Simulation summary

1. Ir1 Ti4 Zn1 in P4/mmm: DFT-r2SCAN (remark: without LO-TO splitting) maximum zone-center phonon frequency (no LO-TO splitting) 338 cm⁻¹
2. HfO2 in Pca21, -1% uniaxial strain along [010]: DFT-PBEsol E_strain 1.179 meV per atom, σ_uniaxial (tensile > 0) -3.235 GPa
3. Ga1 Ir1 in Pnma: DFT-r2SCAN density ρ 14.65 g/cc, mean distance to the closest neighbouring atom 2.547 Å, a 6.162 Å, b-axis lattice constant 2.959 Å, unit cell dimension c 6.513 Å, Ga-site bond length averaged over the 8 nearest neighbours 2.614 Å
4. Mo4 Nb1 Zr1 in F-43m: DFT-HSE06 lowest optical phonon frequency at Γ (imaginary shown as negative) 170.5 cm⁻¹
5. B3 N2 P1 in Imm2, biaxial ε_∥ = -1.5%, (100) plane: PET-MAD-S 1.6 (machine-learned potential) V/N 7.6 Å³ per atom
6. Ba4 Ca1 Se5 in I4/mmm: PET-OMat-S+D3(BJ) (machine-learned potential) (remark: without LO-TO splitting) maximum zone-center phonon frequency (no LO-TO splitting) 199 cm⁻¹
7. Fe1 Nb1 Sb1 in F-43m: DFT-HSE06 calculated energy band gap 1.26 eV; vs experiment: band gap = 0.51 eV (at an unstated temperature, from high-temperature transport measurements)
8. As2 O8 Zn3 in P-1: DFT-PBEsol hole effective mass m_h* harmonically averaged over directions 1.688 mₑ, Hill shear modulus 31.43 GPa, aggregate Young's modulus Y (VRH) 82.67 GPa, Poisson's ratio ν_H in the Hill approximation 0.315, speed of sound (longitudinal, polycrystalline) 4.841 km/s
9. N1 Sn1 Ti2 in P63/mmc: PBEsol+DMFT maximum PM-phase persistent d-shell moment 0.154 Bohr magnetons, largest unscreened (instantaneous) d-shell local moment 1.573 Bohr magnetons, QP mass enhancement 1.213
10. Cu1 Ti4 Zr1 in P4/mmm: DFT-HSE06 calculated energy band gap 0.00 eV
11. Ti2SiGe in P2/m: DFT-HSE06 bulk modulus B_0 130 GPa
12. Ca1 O8 S1 Zr2 in Cmmm: MACE-MPA-0 (machine-learned potential) V/N 12.0 Å³ per atom